Crystal	Symmetry	Case	Functional	Remark	Theoretical E_g [eV]	experiment
TlInP2Se6	P-1	on the r2SCAN+rVV10 structure	G0W0@r2SCAN	-	2.50	-
α-Cs3Sb2Cl9	P321	on the r2SCAN+rVV10 structure	G0W0@HSE06	-	4.09	optical gap = 2.96 eV (powder, diffuse reflectance)
O₄Os	C2/c	-	r2SCAN+D4	-	3.68	-
Ba₂InSe₅Sm	Cmc2₁	lattice parameters and atomic positions from r2SCAN+rVV10	HISS	4f levels left out	2.33	-